DFT results

compound; space group; functional; remark; cell volume per atom [Å³/atom]; expt.
ordered Zn0.6Cd0.4S0.8Se0.2; P1; Stillinger-Weber (force field); -; 22.4; -
Ir4CuNi3; Fmm2; PBEsol; -; 12.6; -
Hf3Ru3Ge2Si; P-62m; HISS; -; 15.7; -
ordered Mo1.5W0.5CrPdN; Fmmm; MACE-MPA-0 (machine-learned potential); -; 13.2; -
Al4AsPSb2; C2; HSE06; -; 25.2; -
ZrNAt; Pmmn; HSE06+D3; -; 25.5; -
ordered Mg0.2Hg0.8S0.2Se0.8; Cm; PBEsol; -; 27.7; -
Ag3Cu4; Fmmm; EAM (force field); -; 14.5; -
MgPtSn; P-62m; r2SCAN+D3(BJ); -; 18.8; -
ZrRhCuZn; F222; r2SCAN; -; 15.2; -
Pt3Al2; P63/mmc; PBEsol; -; 16.3; -
CsO3Br; R3m; PBEsol; -; 19.7; -
YbAl2Si2; P-3m1; r2SCAN; -; 20.1; -
ordered CdS0.75Se0.25; Pmmm; r2SCAN; -; 21.0; -
TiPdIn; P-62m; PBEsol; -; 17.0; -
Cu2AgZn4; C2/m; PBEsol; -; 13.6; -
ordered Y2Hf0.5Ti0.5IrSi2; I-42m; SevenNet-0 (machine-learned potential); -; 19.9; -
Zn4SbPN6; Cm; PET-OMAD-S (machine-learned potential); -; 11.6; -
Al2GeO5; Pnnm; r2SCAN; -; 11.3; -
MgNi4As2; P42/mnm; PBEsol; -; 13.1; -
Hg2SeTe; Pmn21; PBEsol; -; 31.7; -
MgZrPd2; Cmcm; PBEsol; -; 17.5; -
ZnSiO3; Ibam; PBEsol; doubtful: the cells may differ in a second way, such as a distortion that only some of them made, so their differences needn't come from the stated change; 14.1; ZnSiO3 (C2/c): volume = 11.05 Å³/atom (diffraction)
ScAu; Pm-3m; PBEsol; -; 18.9; volume = 19.14 Å³/atom (diffraction)